* (001)-oriented tetragonal NaBH4 surface [P4_2/nmc, no. 137], 11.6 Å thick: DFT-HSE06 theoretical band gap 6.92 eV
* thortveitite-type Y2Si2O7: DFT-PBEsol density 4.030 g/cm³, mean distance to the nearest neighbour 1.746 Å, lattice constant a 6.854 Å, lattice constant b 8.966 Å, lattice constant c 4.740 Å, β of the conventional cell 101.8 °; vs experimental value: density 4.05 g/cm³ (keiviite, monoclinic, thortveitite group), a = 6.873, b = 8.97, c = 4.718 Å (298 K, on the paper's own axes)
* (010)-oriented orthorhombic IrPtSi2 surface [Pmc2_1, no. 26], 6.1 Å thick: DFT-PBE mean distance to the nearest neighbour 2.336 Å, distance between the film's outermost nuclei 6.018 Å, shortest distance between two atoms 2.313 Å
* orthorhombic CrWCN [Pmm2, no. 25], vanadium substitutional on chromium, doped with 25% vanadium: DFT-r2SCAN density of states within about 0.4 eV of the Fermi level 0.348 states/eV per atom
* trigonal TiO2 [P3_121, no. 152]: DFT-r2SCAN theoretical widest gap near the Fermi level 3.806 eV, theoretical gap between filled and empty levels 3.806 eV; vs experimental value: TiO2 (TiO2(B)): band gap 3.0 eV (n-type)
* rhombohedral MgOsO3 [R-3c, no. 167]: DFT-PBE volume 10.7 Å³/atom
* tetragonal AgAuF4 [I4/mcm, no. 140]: DFT-PBEsol energy of formation -1.11 eV/atom
* (111)-oriented cubic Ru3Sb surface [Pm-3m, no. 221], 9.0 Å thick: RPBE density of states within about 0.2 eV of the Fermi level 1.629 states/eV per atom
* hcp Ru [P63/mmc], (10-10) surface, 7.0 Å film: DFT-PBEsol mean distance to the nearest neighbour 2.593 Å, distance between the film's outermost nuclei 5.172 Å, shortest distance between two atoms 2.592 Å
* orthorhombic NiCu3 [Pmmm, no. 47]: DFT-PBEsol mean Fermi velocity 4.790 10⁵ m/s
* InAl4P3As2 [Cm], C substituting for P (next to 4 Al), 1 in 9: DFT-PBE lattice constant a 6.842 Å, lattice constant b 3.954 Å, lattice constant c 16.54 Å, mean distance from the doped site to its 4 nearest neighbours 2.033 Å, change in volume per atom -3.501 %
* IrAuAg2 [Pmm2], neutral Ir-on-Au antisite, 32-atom cell: DFT (LDA) density of states within about 0.4 eV of the Fermi level 0.695 states/eV per atom
* WMoO6 [P4mm], neutral W vacancy, 32-atom cell: DFT-PBEsol mean outward shift of the defect site's first shell of neighbours -0.041 Å, largest shift of a host atom 0.306 Å
* Sc5GaN6 [P4/mmm], Ca substituting for Sc (site 2 of 3), 1 in 20: PET-OMat-S (machine-learned potential) substitution energy 3.12 eV
* rock-salt AgCl [Fm-3m], (110) surface, 3.9 Å film: HSE06@PBE theoretical band gap 3.21 eV; vs experimental value: bulk AgCl (Fm-3m): band gap 3.2 eV (indirect)
* monoclinic HfZrNbGeO8 [Pm, no. 6]: DFT-PBEsol density 6.944 g/cm³, mean distance to the nearest neighbour 1.981 Å, lattice constant a 5.358 Å, lattice constant b 3.465 Å, lattice constant c 7.399 Å, β of the conventional cell 101.4 °